Relaxed structures from a DFT study of interstitial Pt in HfZrO4 (Cmmm)

They can include metastable forms and reference structures, such as a clean host or a free molecule. Learned potentials proposed many of the starting structures, and made any amorphous part.

A periodic cell (Hf24O96PtZr24, charge -4), relaxed in r2SCAN:
145
Lattice="-13.71 0 0 -6.855 -6.8707 9.7154 -6.855 6.8707 9.7154" pbc="T T T"
O -2.064 -0.003 0.02
Zr -10.252 -0.051 1.608
Zr -3.423 -0.032 1.652
O -15.765 -0.012 3.24
Hf -13.693 0 3.228
O -11.606 -0.02 3.24
O -8.903 0.013 3.232
Hf -6.819 0.044 3.241
O -4.738 -0.008 3.276
O -17.112 -2.132 4.837
O -6.845 -1.333 4.847
O -13.706 1.334 4.832
Zr -13.761 -3.418 4.869
O -10.268 -2.075 4.907
O -13.71 -1.309 4.853
Zr -17.102 -0.026 4.945
Zr -10.253 0.028 4.872
O -6.808 1.316 4.891
O -17.079 2.097 4.865
O -10.264 2.12 4.896
Zr -13.716 3.442 4.866
Zr -6.877 3.426 4.86
O -5.539 -3.502 6.434
O -8.884 -0.002 6.445
Hf -17.16 -3.475 6.479
O -15.067 -3.379 6.514
O -12.374 -3.45 6.46
Hf -10.306 -3.43 6.479
O -8.213 -3.433 6.473
O -4.748 -0.051 6.487
O -15.744 -0.044 6.526
Hf -13.654 0.034 6.473
Hf -6.782 -0.039 6.479
O -11.576 0.053 6.46
Hf -17.143 3.485 6.488
O -15.041 3.459 6.498
O -12.34 3.479 6.473
Hf -10.254 3.48 6.468
O -8.179 3.453 6.5
O -5.51 3.517 6.455
O -17.329 2.095 7.903
O -17.339 -2.161 7.976
O -13.524 -1.271 8.01
O -13.722 1.392 8.037
O -6.857 -5.567 8.07
O -13.64 -5.512 8.063
O -17.164 -4.798 8.077
O -10.249 -4.764 8.095
Zr -6.857 -3.454 8.077
Zr -13.705 -3.349 8.116
O -10.252 -2.11 8.116
O -6.881 -1.345 8.11
Zr -10.167 0.014 8.109
O -6.888 1.309 8.088
O -10.19 2.136 8.065
Zr -6.788 3.426 8.107
Zr -13.678 3.51 8.097
O -17.083 4.701 8.143
O -10.269 4.759 8.125
O -6.843 5.537 8.1
O -13.676 5.6 8.119
Zr -17.028 -0.051 8.254
O -11.617 0.203 9.542
O -15.761 -6.854 9.715
O -11.606 -6.855 9.727
Hf -13.69 -6.738 9.731
O -15.029 -3.731 9.654
O -19.228 -3.487 9.676
Hf -10.215 -3.455 9.716
O -8.159 -3.476 9.73
Hf -17.156 -3.396 9.674
O -12.304 -3.424 9.675
O -18.543 0.033 9.708
Hf -6.89 0.001 9.731
Hf -13.692 0.14 9.705
O -16.011 1.117 9.701
Hf -17.003 3.071 9.696
O -19.163 3.369 9.707
O -12.323 3.441 9.702
Hf -10.229 3.373 9.724
O -8.153 3.436 9.735
O -14.996 3.554 9.724
O -18.478 6.857 9.721
O -8.979 -0.028 9.776
Pt -15.354 -1.586 10.441
O -20.542 -5.554 11.326
O -17.144 -4.785 11.325
O -10.275 -4.783 11.337
Zr -20.458 -3.435 11.348
Zr -13.521 -3.28 11.35
O -10.21 -2.159 11.335
O -20.558 -1.343 11.338
Zr -17.085 0.049 11.325
O -10.335 2.078 11.334
Zr -20.461 3.43 11.332
Zr -13.652 3.509 11.335
O -17.099 4.734 11.305
O -10.264 4.735 11.327
O -20.538 5.543 11.319
O -13.657 5.607 11.33
O -13.621 -5.499 11.371
O -12.673 -1.102 11.395
Zr -10.65 -0.113 11.363
O -20.567 1.324 11.351
O -13.67 1.4 11.356
O -17.487 -2.168 11.468
O -17.351 2.154 11.512
Hf -17.096 -3.48 12.927
O -21.87 -3.447 12.935
Hf -13.755 -0.052 12.86
O -22.701 -0.047 12.892
Hf -20.611 -0.009 12.946
O -21.895 3.432 12.918
Hf -10.26 3.391 12.943
O -15.052 3.464 12.921
O -19.217 -3.53 13.021
O -15.012 -3.515 12.971
Hf -10.226 -3.479 12.972
O -12.303 -3.42 13.034
O -18.545 -0.017 13.016
O -19.236 3.528 13.017
Hf -17.14 3.52 12.959
O -12.348 3.463 12.974
O -15.802 0.194 13.081
O -11.643 0.222 13.167
O -23.943 -2.11 14.53
O -13.744 -1.33 14.524
Zr -17.177 0.027 14.546
O -17.09 -2.106 14.559
O -20.596 -1.319 14.584
Zr -23.905 0.003 14.559
O -20.623 1.334 14.57
O -13.731 1.313 14.564
O -23.893 2.11 14.564
O -17.165 2.155 14.6
Zr -13.739 3.402 14.557
Hf -13.7 -0.014 16.136
O -11.615 -0.058 16.196
O -22.62 -0.004 16.245
Hf -20.546 0.026 16.211
O -18.482 0.002 16.225
O -15.782 -0.021 16.211
Zr -23.996 -0.068 17.823
Zr -17.11 -0.012 17.816
Hf -13.698 -0.002 19.411

A periodic cell (Hf24O96PtZr24, charge -4), relaxed in r2SCAN:
145
Lattice="-13.71 0 0 -6.855 -6.8707 9.7154 -6.855 6.8707 9.7154" pbc="T T T"
Zr -3.488 0.001 1.615
Zr -10.341 0.014 1.669
O -15.862 -0.083 3.186
O -8.952 -0.027 3.213
Hf -6.909 -0.033 3.234
O -4.808 0.009 3.246
Hf -13.764 -0.061 3.253
O -11.681 0.05 3.281
O -14.053 1.229 4.732
O -9.886 2.178 4.66
O -10.212 -2.088 4.796
O -13.806 -1.408 4.827
Zr -3.447 -0.006 4.841
Zr -6.874 3.412 4.845
O -3.448 -2.133 4.858
O -6.837 -1.35 4.852
Zr -10.325 0.128 4.938
O -6.877 1.308 4.864
O -3.443 2.094 4.864
Zr -13.62 3.343 4.97
O -15.069 -3.475 6.477
O -12.361 -3.47 6.477
O -5.517 -3.467 6.477
Hf -17.15 -3.441 6.477
O -8.202 -3.419 6.477
Hf -10.296 -3.254 6.476
O -11.72 -0.584 6.472
O -15.869 -0.085 6.476
Hf -13.816 -0.086 6.474
O -8.902 -0.13 6.477
Hf -6.868 -0.03 6.477
O -4.791 -0.02 6.477
Pt -11.922 1.723 6.487
Hf -17.142 3.437 6.477
O -5.531 3.429 6.479
O -15.123 3.477 6.477
O -8.186 3.487 6.475
Hf -10.242 3.582 6.479
O -12.596 4.511 6.474
Zr -10.322 0.125 8.019
Zr -13.617 3.343 7.983
O -13.7 -5.634 8.057
O -6.868 -5.562 8.088
O -17.122 -4.779 8.081
O -10.25 -4.708 8.075
Zr -13.717 -3.549 8.085
Zr -6.867 -3.456 8.113
O -17.158 -2.133 8.096
O -13.804 -1.408 8.125
O -6.835 -1.35 8.103
Zr -17.155 -0.006 8.113
O -6.878 1.308 8.091
O -17.152 2.094 8.09
Zr -6.88 3.411 8.111
O -17.16 4.747 8.113
O -10.274 4.82 8.127
O -6.843 5.538 8.089
O -10.216 -2.088 8.158
O -14.055 1.229 8.222
O -9.872 2.18 8.295
O -13.913 5.496 8.291
O -8.945 -6.859 9.728
Hf -13.747 -6.849 9.707
O -19.212 -3.477 9.708
Hf -17.134 -3.457 9.714
O -15.044 -3.502 9.726
O -12.344 -3.462 9.683
O -8.182 -3.456 9.747
Hf -10.256 -3.41 9.706
Hf -13.764 -0.061 9.698
O -18.518 0.01 9.707
O -8.951 -0.027 9.742
Hf -6.909 -0.032 9.72
O -11.68 0.051 9.673
O -19.201 3.396 9.696
Hf -17.096 3.419 9.715
O -15.06 3.381 9.737
O -12.317 3.368 9.69
Hf -10.24 3.478 9.728
Hf -20.561 6.859 9.722
O -15.827 -6.817 9.776
O -15.861 -0.086 9.769
O -8.142 3.563 9.784
O -20.57 -5.576 11.324
O -17.143 -4.751 11.33
O -10.3 -4.764 11.33
Zr -13.653 -3.448 11.335
O -17.157 -2.1 11.278
O -10.313 -2.11 11.346
O -20.543 -1.344 11.327
Zr -17.199 0.002 11.338
Zr -10.342 0.013 11.286
O -20.563 1.321 11.295
O -13.716 1.295 11.344
O -17.155 2.107 11.339
O -10.289 2.119 11.34
Zr -20.505 3.423 11.335
Zr -13.688 3.41 11.265
O -17.169 4.761 11.324
O -20.531 5.522 11.305
O -13.688 5.527 11.342
O -13.71 -5.55 11.375
Zr -20.542 -3.461 11.403
O -13.678 -1.349 11.364
O -10.301 4.771 11.393
O -21.915 -3.49 12.932
Hf -17.096 -3.391 12.943
O -14.998 -3.311 12.89
O -15.8 0.011 12.942
Hf -13.707 -0.011 12.946
O -22.682 0.054 12.893
O -21.899 3.368 12.943
O -15.037 3.413 12.921
O -19.174 -3.502 12.981
O -12.346 -3.475 12.973
Hf -10.24 -3.453 12.954
Hf -20.603 0.021 12.962
O -18.501 0.007 12.988
O -11.635 0 12.973
O -19.198 3.409 12.989
O -12.357 3.394 12.962
Hf -10.279 3.414 12.955
Hf -17.11 3.461 12.965
O -20.772 -1.375 14.377
O -17.127 -2.05 14.543
O -10.306 -2.124 14.556
O -13.696 -1.332 14.579
Zr -23.93 -0.019 14.569
Zr -17.119 0.081 14.576
O -20.556 1.236 14.611
O -13.724 1.309 14.581
O -23.977 2.092 14.589
O -17.105 2.163 14.594
Zr -20.573 3.321 14.585
Zr -13.721 3.414 14.555
Hf -20.46 -0.431 16.191
O -22.612 -0.106 16.192
O -15.771 -0.006 16.192
Hf -13.674 -0.026 16.192
O -11.599 0.003 16.192
O -18.455 0.089 16.192
Zr -23.93 -0.019 17.817
Zr -17.119 0.082 17.809
O -25.344 0 19.411
O -18.501 0.009 19.397

A periodic cell (Hf12O48PtZr12, charge -4), relaxed in r2SCAN with forces of up to 0.18 eV/Å left:
73
Lattice="6.855 -6.8707 0 -6.855 -6.8707 0 0 0 -9.7154" pbc="T T T"
O 4.711 -6.874 -9.699
O -1.25 -3.383 -9.699
Hf -3.337 -10.234 -9.639
Hf -0.055 -6.892 -9.634
O 0.023 -12.379 -8.158
Zr 0.096 -10.255 -8.179
Zr -3.506 -6.866 -8.182
O -3.417 -4.744 -8.153
O -4.449 -9.188 -8.141
O 3.52 -8.993 -8.121
O 1.058 -7.938 -8.129
Zr 3.048 -6.95 -8.14
O 0.079 -5.453 -8.135
O 3.387 -4.8 -8.132
Zr 0.414 -3.305 -8.145
O -0.056 -1.263 -8.122
Pt -1.708 -8.553 -7.599
O 4.726 -6.851 -6.554
O -1.266 -3.406 -6.553
Hf -0.082 -13.656 -6.523
O 1.424 -10.333 -6.515
O -4.822 -6.784 -6.516
Hf 0.042 -6.794 -6.528
Hf -3.315 -3.465 -6.518
Hf 3.422 -3.463 -6.527
O -1.316 -10.619 -6.361
O 2.107 -6.61 -6.316
O -2.063 -6.514 -6.346
O 1.358 -3.637 -6.319
Zr 0.047 -10.268 -4.94
O -3.459 -8.96 -4.889
O 3.47 -8.942 -4.936
O 0.063 -8.166 -4.894
Zr -3.444 -6.862 -4.944
Zr 3.514 -6.798 -4.882
Zr -0.05 -3.455 -4.888
O -0.009 -1.311 -4.938
O 0.033 -12.43 -4.837
O -0.035 -5.536 -4.776
O -3.431 -4.698 -4.839
O 3.509 -4.721 -4.775
O 1.384 -10.271 -3.288
O -1.31 -10.205 -3.285
Hf 3.424 -10.212 -3.278
O -4.776 -6.859 -3.283
O -2.08 -6.921 -3.288
O 2.106 -6.889 -3.261
O 4.826 -6.87 -3.259
O -1.364 -3.389 -3.262
O 1.358 -3.37 -3.261
Hf 0.041 -0.046 -3.277
Hf -3.403 -10.239 -3.235
Hf 0.011 -6.889 -3.23
O 0.03 -12.443 -1.698
Zr 0.034 -10.313 -1.671
Zr -3.418 -6.814 -1.673
O -0.061 -5.563 -1.67
O -3.422 -4.684 -1.697
O 3.52 -4.692 -1.669
O -3.373 -8.925 -1.571
O 3.474 -8.931 -1.625
O -0.016 -8.204 -1.571
Zr 3.474 -6.767 -1.64
Zr -0.013 -3.491 -1.645
O -0.013 -1.327 -1.623
O -1.283 -10.544 -0.178
O -2.11 -6.58 -0.176
O 2.049 -6.645 -0.23
O 1.412 -3.616 -0.233
O 1.427 -10.284 -0.08
O -4.822 -6.842 -0.086
Hf 6.765 -6.843 -0.035
Hf -3.306 -3.413 -0.036

A periodic cell (Hf24O96PtZr24, charge -3, atomic moments summing to 0.7 μB), relaxed in r2SCAN with forces of up to 0.16 eV/Å left:
145
Lattice="-13.71 0 0 -6.855 -6.8707 9.7154 -6.855 6.8707 9.7154" pbc="T T T"
O -2.071 -0.008 0.021
Zr -10.33 -0.003 1.633
Zr -3.456 0.025 1.613
O -15.824 0.049 3.212
Hf -13.739 0.036 3.239
O -8.956 0.035 3.227
Hf -6.89 0.022 3.24
O -4.793 0.014 3.236
O -11.648 -0.037 3.272
O -10.11 -2.16 4.761
O -13.862 -1.247 4.791
Zr -3.449 0.027 4.843
O -13.767 1.395 4.827
O -10.206 2.093 4.816
O -3.436 2.143 4.84
Zr -6.772 -3.423 4.872
O -3.459 -2.081 4.872
O -6.843 -1.304 4.873
Zr -10.3 -0.086 4.878
O -6.83 1.35 4.858
Zr -13.643 -3.38 4.97
O -8.214 -3.585 6.338
O -12.575 -4.479 6.428
O -8.899 0.006 6.444
O -15.817 0.094 6.444
Hf -13.755 0.084 6.445
O -11.625 0.39 6.399
Hf -10.292 -3.578 6.464
Hf -17.189 -3.418 6.495
O -15.114 -3.437 6.473
O -5.567 -3.392 6.542
Hf -6.812 0.043 6.475
O -4.753 0.041 6.495
Hf -10.271 3.313 6.479
Hf -17.132 3.447 6.469
O -12.341 3.438 6.478
O -8.185 3.437 6.486
O -15.054 3.466 6.486
O -5.498 3.461 6.496
Pt -11.943 -1.78 7.129
O -6.905 -5.497 8.097
O -10.272 -4.818 8.121
O -17.143 -4.739 8.112
Zr -13.674 -3.454 8.075
Zr -7.21 -3.314 8.129
O -17.134 -2.077 8.098
O -6.834 -1.269 8.099
Zr -10.125 -0.086 8.111
Zr -17.065 0.016 8.111
O -13.727 1.383 8.102
O -6.857 1.366 8.096
O -17.128 2.137 8.094
O -10.202 2.08 8.138
Zr -13.689 3.536 8.09
Zr -6.86 3.487 8.12
O -10.24 4.713 8.088
O -17.116 4.78 8.083
O -13.68 5.609 8.057
O -6.847 5.591 8.095
O -9.409 -2.294 8.209
O -14.039 -1.239 8.192
O -13.889 -5.552 8.267
Hf -20.545 -6.808 9.709
O -19.27 -3.373 9.65
Hf -17.176 -3.409 9.71
Hf -10.296 -3.428 9.689
O -18.464 0.024 9.697
O -11.605 0.017 9.703
Hf -20.53 0.064 9.73
Hf -13.701 0.053 9.701
Hf -10.255 3.415 9.72
O -19.204 3.467 9.718
Hf -17.125 3.456 9.709
O -15.039 3.482 9.719
O -12.337 3.453 9.706
Hf -13.715 6.814 9.723
O -11.625 6.855 9.694
O -12.359 -3.528 9.808
O -15.101 -3.4 9.763
O -8.896 0.031 9.788
O -15.804 0.094 9.775
O -8.175 3.46 9.753
O -15.809 6.811 9.772
O -8.198 -3.655 9.916
O -20.471 -5.531 11.342
O -17.196 -4.753 11.329
Zr -20.462 -3.425 11.331
Zr -13.74 -3.433 11.308
O -17.171 -2.102 11.344
O -10.304 -2.102 11.304
O -20.534 -1.309 11.285
O -13.681 -1.303 11.326
Zr -17.159 0.005 11.344
Zr -10.319 0.01 11.337
O -20.519 1.353 11.344
O -17.143 2.112 11.303
Zr -13.684 3.434 11.347
O -17.144 4.76 11.333
O -10.274 4.774 11.328
O -20.554 5.58 11.32
O -13.723 -5.556 11.352
O -10.285 -4.749 11.351
O -13.683 1.338 11.366
O -10.265 2.125 11.361
Zr -20.533 3.473 11.402
O -13.704 5.538 11.383
Hf -10.267 -3.405 12.929
O -22.661 -0.066 12.922
O -15.778 -0.022 12.945
Hf -17.089 3.407 12.944
O -15.011 3.393 12.934
O -12.325 3.46 12.936
Hf -17.113 -3.45 12.97
O -21.894 -3.352 12.956
O -19.192 -3.405 13.013
O -15.049 -3.411 12.974
O -12.353 -3.395 12.969
Hf -20.583 -0.036 12.956
O -18.482 -0.01 12.976
Hf -13.693 -0.014 12.954
O -11.617 0 12.979
O -21.893 3.503 12.967
O -19.185 3.491 12.999
Hf -10.229 3.475 12.959
O -20.778 1.359 14.377
O -17.149 2.054 14.515
Zr -13.688 -3.4 14.576
Zr -20.577 -3.327 14.586
O -17.108 -2.15 14.599
O -23.979 -2.085 14.585
O -13.703 -1.303 14.599
O -20.522 -1.236 14.626
Zr -17.111 -0.062 14.571
Zr -23.933 0.027 14.587
O -13.642 1.325 14.553
O -10.315 2.142 14.569
O -18.433 -0.082 16.199
O -15.76 0.012 16.185
O -11.586 0.016 16.206
O -22.596 0.09 16.189
Hf -13.663 0.075 16.203
Hf -20.44 0.386 16.169
Zr -17.09 -0.067 17.813
Zr -23.905 0.024 17.81
O -25.329 0.018 19.401

A periodic cell (Hf12O48PtZr12, charge +3, atomic moments summing to 0.9 μB), relaxed in r2SCAN with forces of up to 0.18 eV/Å left:
73
Lattice="6.855 -6.8707 0 -6.855 -6.8707 0 0 0 -9.7154" pbc="T T T"
O 1.39 -10.211 -9.69
O 4.765 -6.897 -9.683
O -1.314 -3.41 -9.682
O 0.036 -12.36 -8.221
Zr 3.326 -6.771 -8.157
O -3.466 -4.804 -8.18
Zr 0.133 -3.497 -8.157
Zr -0.049 -10.24 -8.141
O -3.406 -9.002 -8.097
O -0.019 -8.173 -8.103
Zr -3.369 -6.933 -8.147
O 0.062 -5.553 -8.128
O 3.388 -4.744 -8.128
O 0.02 -1.28 -8.02
O 3.621 -8.993 -7.866
Hf 0.19 -13.409 -6.527
O 1.283 -10.437 -6.497
Hf -3.41 -10.317 -6.483
O -1.35 -10.349 -6.485
Hf -0.003 -6.869 -6.496
O 2.083 -6.887 -6.497
O -2.063 -6.835 -6.494
O -4.697 -6.742 -6.486
O 4.803 -6.612 -6.492
Hf -3.603 -3.781 -6.453
O -1.364 -3.7 -6.487
O 1.359 -3.427 -6.483
Pt -1.71 -1.72 -6.489
O -0.183 -1.323 -5.115
O 3.423 -9.036 -4.961
O -3.394 -9.012 -4.877
O -0.007 -8.185 -4.883
O 0.054 -5.571 -4.853
O 3.377 -4.761 -4.851
O 0.056 -12.382 -4.801
Zr -0.042 -10.255 -4.831
Zr -3.365 -6.945 -4.839
Zr 3.31 -6.817 -4.822
O -3.451 -4.825 -4.759
Zr 0.118 -3.547 -4.823
O 1.374 -10.247 -3.262
O -4.805 -6.974 -3.291
O 4.756 -6.901 -3.298
O -1.321 -3.418 -3.297
Hf -3.394 -10.311 -3.223
O -1.328 -10.309 -3.219
O -2.084 -6.88 -3.221
Hf -0.019 -6.897 -3.22
O 2.075 -6.901 -3.217
Hf 6.827 -6.866 -3.241
Hf -3.402 -3.418 -3.23
O 1.361 -3.396 -3.232
O 0.011 -12.446 -1.66
Zr 0.076 -10.302 -1.625
O -3.416 -8.982 -1.636
O 3.484 -8.987 -1.616
O 0.002 -8.203 -1.628
Zr -3.492 -6.883 -1.641
Zr 3.478 -6.88 -1.63
O 0.001 -5.544 -1.637
O 3.441 -4.771 -1.627
O -3.423 -4.739 -1.604
Zr -0.036 -3.436 -1.637
O -0.041 -1.328 -1.649
Hf -3.395 -10.288 -0.045
O -1.329 -10.306 -0.044
O -4.786 -6.938 -0.002
O -2.086 -6.877 -0.047
Hf -0.019 -6.872 -0.04
O 2.081 -6.918 -0.032
Hf -3.386 -3.448 -0.023
O 1.366 -3.415 -0.047
Hf -0.01 -0.027 -0.036

A periodic cell (Hf12O48PtZr12), relaxed in r2SCAN:
73
Lattice="6.855 -6.8707 0 -6.855 -6.8707 0 0 0 -9.7154" pbc="T T T"
Hf -3.368 -10.35 -9.714
O -1.292 -10.361 -9.676
Hf -0.065 -6.858 -9.694
O -2.144 -6.814 -9.682
O 4.74 -6.838 -9.689
Hf 6.809 -6.844 -9.712
Hf -3.343 -3.476 -9.696
O -1.263 -3.512 -9.676
O 0.063 -12.406 -8.095
Zr 0.118 -10.295 -8.103
O -3.395 -9.002 -8.103
O 3.458 -9.008 -8.087
O -0.016 -8.192 -8.087
Zr -3.474 -6.892 -8.093
Zr 3.348 -6.903 -8.111
O 0.032 -5.547 -8.079
O -3.445 -4.784 -8.078
O 3.385 -4.787 -8.095
Zr 0.07 -3.438 -8.091
O -0.011 -1.321 -8.102
O -1.306 -10.354 -6.546
Hf -3.382 -10.326 -6.488
O -4.809 -6.895 -6.456
Hf -0.048 -6.861 -6.465
Hf 6.829 -6.867 -6.489
O -2.134 -6.834 -6.504
O 4.758 -6.842 -6.544
Hf -3.358 -3.47 -6.467
O -1.274 -3.497 -6.509
O 1.4 -3.431 -6.452
O 1.389 -10.256 -6.423
O 2.057 -6.929 -6.436
O -0.052 -12.414 -4.875
Zr -0.069 -10.284 -4.899
O -3.388 -9.009 -4.852
O 3.774 -9.034 -4.926
O -0.316 -8.175 -4.92
Zr -3.464 -6.912 -4.871
Zr 3.498 -6.901 -4.897
O -0.04 -5.532 -4.863
O 3.525 -4.769 -4.884
Zr 0.047 -3.403 -4.873
O -0.024 -1.312 -4.855
O -3.388 -4.786 -4.848
Pt 1.739 -8.504 -3.361
O 1.396 -10.498 -3.271
O 2.066 -6.532 -3.278
Hf -0.016 -13.693 -3.236
O -1.317 -10.318 -3.228
O -4.807 -6.889 -3.24
O 4.767 -6.88 -3.231
O -2.169 -6.799 -3.223
Hf -0.181 -6.738 -3.208
Hf -3.239 -3.534 -3.21
O -1.241 -3.537 -3.222
Hf 3.455 -3.501 -3.235
O 1.393 -3.438 -3.241
O -0.02 -12.398 -1.611
Zr -0.019 -10.245 -1.596
O -3.396 -9.015 -1.62
Zr -3.49 -6.922 -1.593
Zr 3.435 -6.95 -1.617
O -0.011 -5.526 -1.587
O -3.41 -4.794 -1.603
O 3.487 -4.789 -1.603
Zr 0.073 -3.393 -1.59
O -0.011 -1.307 -1.618
O 3.782 -9.047 -1.514
O -0.322 -8.161 -1.521
O 1.405 -10.245 -0.051
O -4.818 -6.895 -0.005
O 2.04 -6.948 -0.046
O 1.409 -3.431 -0.006

A periodic cell (Hf12O48PtZr12, charge +4), relaxed in HSE06 with forces of up to 0.11 eV/Å left:
73
Lattice="6.855 -6.8707 0 -6.855 -6.8707 0 0 0 -9.7154" pbc="T T T"
Hf -6.8 -6.909 -9.673
O -2.122 -6.808 -9.692
Hf -0.117 -6.735 -9.673
Hf -3.33 -3.563 -9.673
O -1.325 -3.489 -9.693
Hf 3.354 -3.389 -9.674
O -1.391 -10.326 -9.61
O 4.799 -6.844 -9.609
O 0.088 -12.347 -8.14
Zr 0.013 -10.234 -8.073
O -3.441 -9.005 -8.055
O 3.407 -9.016 -8.135
O 0.001 -8.153 -8.135
Zr -3.463 -6.916 -8.068
Zr 3.395 -6.935 -8.073
O 0.054 -5.512 -8.085
O -3.502 -4.786 -8.085
O 3.323 -4.821 -8.14
Zr 0.015 -3.381 -8.068
O -0.008 -1.292 -8.055
Hf -0.005 -13.632 -6.479
O -1.301 -10.307 -6.479
Hf 3.423 -10.299 -6.479
O 1.328 -10.236 -6.479
O -4.785 -6.87 -6.479
O -2.106 -6.86 -6.479
Hf -0.016 -6.869 -6.479
O 2.079 -6.932 -6.479
O 4.709 -6.86 -6.478
Hf 3.412 -3.535 -6.479
O -1.342 -3.438 -6.479
O 1.338 -3.428 -6.479
Zr 0.012 -10.232 -4.885
O -3.439 -9.006 -4.902
Zr -3.463 -6.917 -4.889
Zr 3.394 -6.934 -4.885
O 0.055 -5.512 -4.872
O -3.501 -4.786 -4.872
Zr 0.015 -3.381 -4.89
O -0.007 -1.292 -4.903
O 0.085 -12.347 -4.818
O 3.407 -9.015 -4.823
O 0.001 -8.152 -4.822
O 3.32 -4.821 -4.817
O -1.391 -10.325 -3.347
Hf -6.801 -6.909 -3.285
O -2.122 -6.808 -3.265
O 4.798 -6.843 -3.349
Hf -0.117 -6.735 -3.284
Hf -3.33 -3.563 -3.285
O -1.324 -3.489 -3.265
Hf 3.353 -3.389 -3.283
O -4.758 -6.912 -3.224
O 1.311 -3.384 -3.225
O 1.329 -10.05 -2.979
O 2.079 -7.119 -2.979
O -0.161 -12.452 -1.621
Zr -0.413 -10.48 -1.621
O -3.364 -8.981 -1.621
O 3.642 -8.968 -1.621
Pt 1.704 -8.583 -1.621
O -0.233 -8.199 -1.621
Zr -3.438 -6.899 -1.621
Zr 3.824 -6.688 -1.621
O 0.006 -5.515 -1.621
O -3.453 -4.782 -1.621
O 3.561 -4.719 -1.621
Zr -0.009 -3.399 -1.621
O -0.084 -1.316 -1.621
O 1.33 -10.049 -0.263
O 2.08 -7.119 -0.262
O -4.758 -6.912 -0.019
O 1.311 -3.384 -0.017

A periodic cell (Hf12O48PtZr12, charge +3, net moment 1 μB), relaxed in HSE06:
73
Lattice="6.855 -6.8707 0 -6.855 -6.8707 0 0 0 -9.7154" pbc="T T T"
O -2.123 -6.816 -9.692
Hf -0.107 -6.767 -9.677
Hf -3.386 -3.551 -9.672
O -1.342 -3.491 -9.692
Hf 3.351 -3.376 -9.68
Hf 0.044 -0.045 -9.677
O -1.4 -10.32 -9.609
O 4.789 -6.833 -9.647
O 0.048 -12.385 -8.115
Zr 0.03 -10.276 -8.074
O -3.446 -8.984 -8.065
O 3.394 -9.001 -8.136
O 0.004 -8.177 -8.137
Zr -3.47 -6.894 -8.071
Zr 3.41 -6.911 -8.091
O 0.039 -5.53 -8.087
O -3.465 -4.776 -8.066
O 3.331 -4.8 -8.138
Zr -0.004 -3.404 -8.074
O -0.004 -1.312 -8.066
Hf -0.013 -13.667 -6.474
O -1.314 -10.31 -6.452
O 1.328 -10.255 -6.461
Hf 3.422 -10.273 -6.472
O -4.781 -6.864 -6.473
O -2.103 -6.873 -6.483
Hf -0.015 -6.896 -6.485
O 2.079 -6.913 -6.496
O 4.721 -6.858 -6.505
Hf 3.42 -3.501 -6.484
O -1.345 -3.425 -6.475
O 1.334 -3.434 -6.484
Zr -0.002 -10.258 -4.867
O -3.444 -8.985 -4.892
Zr -3.443 -6.893 -4.883
Zr 3.377 -6.892 -4.883
O 0.018 -5.522 -4.891
O -3.486 -4.768 -4.87
Zr 0.022 -3.403 -4.887
O -0.001 -1.313 -4.893
O 0.076 -12.368 -4.82
O 3.403 -8.991 -4.821
O 0.013 -8.167 -4.822
O 3.36 -4.783 -4.843
O -1.381 -10.335 -3.311
Hf -6.798 -6.922 -3.278
O -2.106 -6.806 -3.265
O 4.807 -6.848 -3.348
Hf -0.061 -6.746 -3.285
Hf -3.341 -3.531 -3.28
O -1.324 -3.481 -3.266
Hf 3.364 -3.382 -3.28
O -4.751 -6.896 -3.228
O 1.314 -3.413 -3.223
O 2.119 -6.875 -3.14
O 1.333 -10.086 -2.994
Zr 3.764 -6.679 -1.657
O -0.146 -12.468 -1.628
Zr -0.357 -10.489 -1.585
O -3.393 -8.965 -1.623
O 3.654 -8.961 -1.618
Pt 1.704 -8.584 -1.621
O -0.246 -8.208 -1.624
Zr -3.42 -6.881 -1.628
O -0.004 -5.526 -1.614
O -3.443 -4.772 -1.628
O 3.554 -4.7 -1.614
Zr -0.027 -3.416 -1.614
O -0.055 -1.332 -1.619
O 2.075 -7.082 -0.248
O 1.289 -10.293 -0.102
O -4.761 -6.885 -0.019
O 1.304 -3.402 -0.014
